First-principles data

Task: estimate the HSE06 hybrid DFT result for trigonal ZrV2S4Se2 (P-3m1) (-0.75% equibiaxial strain in (0001)) (remark: doubtful).
Answer: theoretical electronic band gap 0.4 eV

Q: What does r2SCAN+SOC give for Ti3Rh (Cmcm)?
A: The theoretical electronic band gap is 0.0 eV.

Q: What does HISS give for cubic CoInSb (F-43m)?
A: The theoretical electronic band gap is 0.0 eV.

Q: What does r2SCAN-L give for Sc2AgSn (Fm-3m)?
A: The theoretical electronic band gap is 0.0 eV.

Experiment gives unstrained ZnTiO3 (R-3) a band gap of 3.1 eV.
Task: estimate the B3LYP result for ilmenite-type zinc metatitanate (R-3) (+2.25% [0001] uniaxial strain, lateral dimensions fixed).
Answer: theoretical electronic band gap 5.0 eV

Task: estimate the DFT (PBEsol) result for rhombohedral magnesium cyanamide (R-3m).
Answer: theoretical electronic band gap 3.6 eV

Q: What does MVS give for hexagonal Mg3ZnO4 (P-6m2)?
A: The theoretical electronic band gap is 3.3 eV.

Task: estimate the BEEF-vdW result for GaB2N2Sb (P3m1).
Answer: theoretical electronic band gap 0.0 eV

Task: estimate the HSE06 hybrid DFT result for tetragonal Zr4AuGa (I422).
Answer: theoretical electronic band gap 0.0 eV

Q: What does HSE06 hybrid DFT give for TlKCl2 (R-3m)?
A: The theoretical electronic band gap is 4.7 eV.

Task: estimate the HSE06+D3 result for monoclinic Ag2HfBr5Cl (Cm).
Answer: theoretical electronic band gap 3.4 eV

Task: estimate the HSE12s result for rhombohedral MgSnTe2 (R-3m).
Answer: theoretical electronic band gap 0.0 eV

Task: estimate the HSE06 hybrid DFT result for Hg4Se3Te (P3m1).
Answer: theoretical electronic band gap 0.0 eV

Task: estimate the HSEsol result for trigonal B2NP (P3m1) (+2% equibiaxial strain in (10-10)).
Answer: theoretical electronic band gap 0.8 eV

As measured, unstrained Gd2O3 (Ia-3) has a band gap of 5.4 eV (at an unstated temperature).
Q: What does HSE06 hybrid DFT give for Gd2O3 (C2/m) (on the lattice of In2O3)?
A: The theoretical electronic band gap is 5.0 eV.

Q: What does HSE06 hybrid DFT give for rhombohedral In5NP4 (R3m) (+3% [0001] uniaxial strain, lateral dimensions fixed)?
A: The theoretical electronic band gap is 0.0 eV.

Task: estimate the DFT (PBEsol) result for rhombohedral In2Ga3P3Bi2 (R3m) (in the unit cell of In2Ga3As3Bi2).
Answer: theoretical electronic band gap 0.0 eV

Task: estimate the r2SCAN meta-GGA result for hexagonal TiMg2 (P6/mmm).
Answer: theoretical electronic band gap 0.0 eV

Q: What does rev-vdW-DF2 give for TlSbTeO6 (P312) (-2% biaxial strain in the (0001) plane)?
A: The theoretical electronic band gap is 2.2 eV.

Q: What does HSEsol give for Zr2CN (Pnnm)?
A: The theoretical electronic band gap is 0.0 eV.

Measurements on HfS2 (1T, CdI2-type, P-3m1) at ambient pressure find a band gap of 1.99 eV (300 K, optical absorption).
Task: estimate the B3LYP result for 1T-hafnium disulfide (at p = 1.5 GPa).
Answer: theoretical electronic band gap 2.2 eV

Task: estimate the HSE06 hybrid DFT result for triclinic SrCaN2H (P-1).
Answer: theoretical electronic band gap 0.0 eV

Task: estimate the RS-DDH result for Au3VTe4 (P-43m) (on the lattice of Ag3VTe4).
Answer: theoretical electronic band gap 1.0 eV

Task: estimate the HSE06 hybrid DFT result for trigonal Cd3HgS2Te2 (P3m1) (under uniaxial strain of +2% in the [0001] direction) (remark: doubtful: the gap is so narrow that the bands may be crossed or inverted).
Answer: theoretical electronic band gap 0.1 eV

Q: What does DFT-LDA give for trigonal InAl3N4 (P3m1)?
A: The theoretical electronic band gap is 1.5 eV.

Task: estimate the N12 result for monoclinic SrCa5O6 (C2/m).
Answer: theoretical electronic band gap 3.6 eV

Task: estimate the HISS+SOC result for monoclinic ZnGa2Se2S2 (C2).
Answer: theoretical electronic band gap 3.0 eV

Q: What does HSE06 hybrid DFT give for NiAs-type scandium monotelluride (P63/mmc) (-2% equibiaxial strain in (11-20))?
A: The theoretical electronic band gap is 0.0 eV.

Task: estimate the DFT (PBEsol) result for orthorhombic AgCuSn (Amm2).
Answer: theoretical electronic band gap 0.0 eV

Q: What does DFT (PBEsol) give for tetragonal Ca2LaNi (P4mm)?
A: The theoretical electronic band gap is 0.0 eV.

Q: What does HSE06 hybrid DFT give for tetragonal Cs2TlTaSe4 (I-42m)?
A: The theoretical electronic band gap is 3.2 eV.

Task: estimate the B3PW91 result for HgGa4Sb4Te (R3m) (-1% uniaxial strain along [11-20]) (remark: doubtful: differences from other cells or methods may come from unequal k-meshes, smearings or other settings).
Answer: theoretical electronic band gap 0.7 eV